DFT results

We ran SevenNet-0 (machine-learned potential) on CdZn2SSe2 (space group P3m1) (at 1 GPa) and found that its volume per atom is 24.0 Å^3/atom. When ordered Ge0.25Si0.75 (space group Pmc2_1) (+6.75% shear, axes [001] and [100]) is calculated with PET-MAD-S 1.6 (machine-learned potential) (remark: without LO-TO splitting), the highest Γ-point phonon frequency is 489 cm^-1. Experimentally, Ge0.25Si0.75 (diamond-type random alloy, Fd-3m) has a highest zone-centre phonon of 502 cm⁻¹ (film, 300 K, Raman scattering).